crystal  symmetry  case  measured  theory  remark  result
monoclinic AlNaS<sub>2</sub>  C2/c, monoclinic  -  -  HSE06  -  theoretical direct band gap 4.37 eV
orthorhombic LuPtSi  Pnma, orthorhombic  -  -  r2SCAN  -  mass per unit volume 12.44 g/cm3; cohesion energy 6.16 eV per atom; electronic DOS g(E<sub>F</sub>) 0.35 per eV per atom
CsTiBr3  P63/mmc  -  -  r²SCAN+rVV10  -  highest magnetic moment on any atom 1.45 Bohr magnetons; μ<sub>0M</sub> 0.00 T
tetragonal Cu<sub>2</sub>Ga<sub>2</sub>Y  I4/mmm, tetragonal  -  -  r2SCAN  -  bulk modulus B 103 GPa
trigonal Cu<sub>2</sub>P<sub>2</sub>Th  P-3m1, trigonal  -  volume = 18.18 Å³/atom (diffraction)  PBE  -  V/N 18.2 Å^3/atom
cubic CaNi<sub>4</sub>Zr  F-43m, cubic  -  -  r2SCAN  -  total magnetic moment per atom 0.00 μ_B/atom
La3TaSb5  P63/mcm  -  -  r2SCAN  -  total magnetic moment per atom 0.00 μ_B/atom
orthorhombic CrF<sub>3</sub>Ir<sub>2</sub>MnO<sub>5</sub>  Pmn2<sub>1</sub>, orthorhombic  -  -  r2SCAN  -  V/N 11.1 Å^3/atom
cubic CrMoO<sub>6</sub>Sr<sub>2</sub>  Fm-3m, cubic  transition: Curie  -  PBE force theorem  -  paramagnetic Curie temperature θ<sub>p</sub> (force theorem) 644 K; force-theorem magnon bandwidth 207 meV; D<sub>sw</sub> (magnetic force theorem) 888 meV Å²
monoclinic CuO<sub>8</sub>ScW<sub>2</sub>  C2/m, monoclinic  -  -  r2SCAN  -  total magnetic moment per atom 0.00 μ_B/atom
trigonal CrF<sub>6</sub>LiV  P321, trigonal  -  -  r²SCAN+U  the magnetic order is undecided  highest magnetic moment on any atom 2.48 Bohr magnetons; μ<sub>0M</sub> 0.70 T; E(lowest non-FM order) − E(FM) 0.2 meV per magnetic atom
cubic CdGdNi<sub>4</sub>  F-43m, cubic  -  -  r2SCAN  -  V/N 14.3 Å^3/atom
orthorhombic Na<sub>2</sub>O<sub>2</sub>Zn  Ibam, orthorhombic  compare: structure  Na2O2Zn (phase not stated): formation enthalpy = -188 kcal/mol, or -1.63 eV/atom (298 K)  LDA  -  volume V calculated within the local density approximation (LDA) 12.47 Å^3/atom; LDA-calculated formation enthalpy ΔH<sub>f</sub> at 0 K -1.559 eV per atom
tetragonal Ba<sub>2</sub>NO<sub>3</sub>Ta  P4/nmm, tetragonal  -  -  PBE  -  ΔE<sub>f</sub> -2.39 eV per atom
MgSb2O6  P-31m  -  MgSb2O6 (P42/mnm): band gap = 4.05 eV (powder, UV-vis diffuse reflectance)  r2SCAN  -  theoretical direct band gap 3.23 eV
cubic Cs<sub>4</sub>O<sub>12</sub>RaU<sub>3</sub>  Im-3, cubic  -  -  r2SCAN  -  V/N 18.9 Å^3/atom
tetragonal AsB<sub>2</sub>Sb  I-42d, tetragonal  -  -  HSE06  -  theoretical band gap E<sub>g</sub> 1.50 eV
tetragonal Cd<sub>2</sub>Ga<sub>6</sub>Sr<sub>3</sub>Zn<sub>4</sub>  I4/mmm, tetragonal  -  -  r2SCAN  -  mass per unit volume 6.09 g/cm3; cohesion energy 2.44 eV per atom; electronic DOS g(E<sub>F</sub>) 0.319 per eV per atom
PaSe2Cl  P21/m  -  -  optB86b-vdW  -  ΔE<sub>f</sub> -1.53 eV per atom
Cs2FeO3  C2/c  -  -  r2SCAN  -  mass per unit volume 5.32 g/cm3; cohesion energy 4.02 eV per atom
rhombohedral Fe<sub>3</sub>SiZr<sub>2</sub>  R-3m, rhombohedral  -  -  r2SCAN  -  mass per unit volume 7.17 g/cm3; E<sub>hull</sub> (compound itself excluded from the hull) 18 meV/atom; cohesion energy 5.45 eV per atom; electronic DOS g(E<sub>F</sub>) 0.41 per eV per atom
orthorhombic BaOSZn  Cmcm, orthorhombic  -  -  PBE  -  ΔE<sub>f</sub> -1.80 eV per atom
tetragonal AuI<sub>3</sub>K  I4/mmm, tetragonal  -  -  r²SCAN+rVV10  -  mass per unit volume 5.22 g/cm3; E<sub>hull</sub> (compound itself excluded from the hull) 39 meV/atom; cohesion energy 2.51 eV per atom
tetragonal BiFO<sub>2</sub>Pb  P4/nmm, tetragonal  -  -  r2SCAN  -  theoretical direct band gap 2.17 eV